Simulation summary

When rhombohedral gallium(II) sulfide [R-3m] (+1% biaxial strain parallel to (10-10)) is calculated with r2SCAN+D3(BJ), the volume is 22 Å³ per atom. Experiment gives unstrained GaS (P63/mmc) a volume of 21.57 Å³/atom (diffraction).
When monoclinic C6H8N2O2 [P2_1/c] (at 1.5 GPa) is calculated with r2SCAN+D3(BJ)-ATM, the volume is 8 Å³ per atom. In the lab, C6H8N2O2 (P21/c) at ambient pressure shows a volume of 8.64 Å³/atom (173 K, diffraction).
When monoclinic Zn6SnS3Se4 [Cm] is calculated with MACE-MPA-0 (machine-learned potential), the volume is 28 Å³ per atom.
We ran EAM (force field) on tetragonal Mo5W4Al [P4/mmm] and found that its volume is 16 Å³ per atom.